Computed values

Task: estimate the GGA-PBEsol result for cadmium gallium selenide [P1].
Answer: average volume per atom 25 Å3/atom
Experiment gives CdGa2Se4 (I-4) a volume of 25.28 Å³/atom (diffraction).

Q: What does PET-MAD-S 1.6+D3(BJ) (machine-learned potential) give for zircon-type YAsO4 [I41/amd]?
A: The average volume per atom is 13 Å3/atom.
Measurements on YAsO4 (I41/amd) find a volume of 12.40 Å³/atom (diffraction).

Task: estimate the optB88-vdW result for CdMnSSe [Cm] (-0.5% biaxial strain parallel to (001)).
Answer: average volume per atom 26 Å3/atom

Task: estimate the GGA-PBE result for ordered In$_{1.5}$Ga$_{1.5}$BN$_{4}$ [P3m1].
Answer: average volume per atom 12 Å3/atom

Q: What does RPBE give for L12 Fe$_{3}$Pt (at 9 GPa)?
A: The average volume per atom is 13 Å3/atom.
As measured, Fe3Pt (Pm-3m) at ambient pressure has a volume of 12.97 Å³/atom (diffraction).

Q: What does GGA-PBEsol give for K$_{3}$TaO$_{8}$ [I$\bar{4}$2m] (+1.5% biaxial strain parallel to (001))?
A: The average volume per atom is 15 Å3/atom.

Task: estimate the rigid-ion Morse (force field) result for Sn2SiGeO8 [Pmmm].
Answer: average volume per atom 10 Å3/atom

Task: estimate the CHGNet 0.3.0 (machine-learned potential) result for hcp iridium [P6$_{3}$/mmc].
Answer: average volume per atom 15 Å3/atom
In the lab, Ir (Fm-3m) shows a volume of 14.15 Å³/atom (diffraction).

Q: What does GGA-PBEsol give for CsGa$_{7}$ [R$\bar{3}$m] (+1% [0001] uniaxial strain)?
A: The average volume per atom is 23 Å3/atom.
As measured, unstrained CsGa7 (R-3m) has a volume of 22.97 Å³/atom (diffraction).

Q: What does GGA-PBE give for m-lithium metazirconate (-0.5% biaxial strain parallel to (001))?
A: The average volume per atom is 10 Å3/atom.

Task: estimate the PBE+D3(BJ) result for ordered MoVS$_{3.5}$Se$_{0.5}$ [Pm] (-2% [001] uniaxial strain).
Answer: average volume per atom 17 Å3/atom

Task: estimate the LDA result for ZrWN [Cm].
Answer: average volume per atom 13 Å3/atom